Computed values

Measurements on InGa3N4 (alloy, P63mc) find a band gap of 2.55 eV (film, 105 nm, 295 K, optical transmission). rVV10 predicts that InGa<sub>3</sub>N<sub>4</sub> [No. 160] has a computed smallest direct gap of 0.532 eV.